{"compound": "GeSi3", "space_group": "No. 63", "system": "uniaxially strained by +4.5% along [001], zero transverse strain", "method": "DFT-PBEsol", "strain energy [meV atom⁻¹]": 21.13, "applied uniaxial stress (σ > 0 for tension) [GPa]": 6.988}
{"compound": "Hf3ZrCN3", "space_group": "No. 6", "system": "[100] axis strained uniaxially by +1.6%", "method": "rev-vdW-DF2", "DOS within ~0.2 eV of EF [states/eV per atom]": 0.266}
{"compound": "hcp Al", "method": "DFT-PBEsol", "mean atomic volume [Å^3/atom]": 16.3, "experiment": "Al (Fm-3m): volume = 16.60 Å³/atom (diffraction)"}
{"compound": "InGaTe2", "space_group": "P-6m2", "method": "PBE+D3(BJ)", "lowest zone-center optical phonon frequency (negative if imaginary) [1/cm]": 20.07}
{"compound": "LiMn3O4", "space_group": "No. 12", "method": "PBE+U", "mean atomic volume [Å^3/atom]": 10.5}
{"compound": "SiIn", "space_group": "No. 225", "method": "PET-OMAD-S (machine-learned potential)", "relative energy vs. the I-4m2 polymorph [meV atom⁻¹]": 19.66}
{"compound": "Pt3PdGe2Si2", "space_group": "Pm", "system": "+1.6% uniaxial strain along [001], other dimensions held", "method": "DFT-r2SCAN", "mean nearest-neighbour distance [Å]": 2.440, "shortest Ge nearest-neighbour distance [Å]": 2.492, "maximum distance from Ge to its first-shell neighbors [Å]": 2.972}
{"compound": "HfTiO4", "space_group": "No. 119", "system": "uniaxially strained by +3% along [001], zero transverse strain", "method": "DFT-PBEsol", "remark": "without LO-TO splitting", "maximum zone-center phonon frequency (no LO-TO splitting) [1/cm]": 664}
{"compound": "Cr2SbO5", "space_group": "I41/amd", "method": "PBE+U", "a-axis lattice constant [Å]": 5.895, "cell length c [Å]": 12.74}
{"compound": "cubic CsPbF3", "space_group": "Pm-3m", "method": "DFT-PBEsol", "mean atomic volume [Å^3/atom]": 22.2, "experiment": "volume = 22.12 Å³/atom (diffraction)"}
{"compound": "AlB2-type HfB2", "space_group": "No. 191", "system": "[0001] axis strained uniaxially by -3%", "method": "PET-OMat-S (machine-learned potential)", "mean atomic volume [Å^3/atom]": 9.8, "experiment": "unstrained HfB2 (P6/mmm): volume = 9.90 Å³/atom (diffraction)"}
{"compound": "ZrTaVSi6", "space_group": "No. 3", "method": "DFT-r2SCAN", "mean atomic volume [Å^3/atom]": 14.5}